Task: estimate the MACE-MPA-0+D3(BJ) (machine-learned potential) result for rhombohedral Sn<sub>4</sub>S<sub>6</sub>TeSe (R3m).
Answer: VRH shear modulus G 25.39 GPa, isotropic Young's modulus in the Voigt–Reuss–Hill (VRH) scheme 64.15 GPa, highest zone-center phonon frequency of the computed cell 301.5 cm-1, enthalpy of mixing ΔH<sub>mix</sub> from the R-3m end members Sn<sub>2</sub>S<sub>3</sub>Se and Sn<sub>2</sub>S<sub>3</sub>Te 5.135 meV/atom, Poisson's ratio (Hill) 0.263 and aggregate compressional wave velocity V<sub>P</sub> 3.981 km/s

Task: estimate the PBE0@PBE result for the (110) surface of cubic HfSiO<sub>4</sub> (F-43m) (t<sub>film</sub> = 5.8 Å).
Answer: ionization energy 7.10 eV

Q: What does MACE-MPA-0 (machine-learned potential) give for rhombohedral HgZnSSe (R3m)?
A: The VRH shear modulus G is 19.18 GPa, the isotropic Young's modulus in the Voigt–Reuss–Hill (VRH) scheme is 51.30 GPa, the elastic constant C<sub>11</sub> is 80.94 GPa, the elastic constant C<sub>12</sub> is 37.30 GPa, the elastic constant C<sub>13</sub> is 33.40 GPa and the elastic constant C<sub>33</sub> is 104.4 GPa.

Task: estimate the TPSS result for Zn on the Cu site in orthorhombic CuBiSCl<sub>2</sub> (Cmcm) (25% Zn doping).
Answer: calculated largest energy gap near the Fermi level 0.606 eV and calculated energy of the lowest unoccupied state relative to the highest occupied state 0.000 eV
When undoped CuBiSCl2 (orthorhombic Cmcm) is measured, the band gap is 1.25 eV (powder, UV-vis-NIR diffuse reflectance).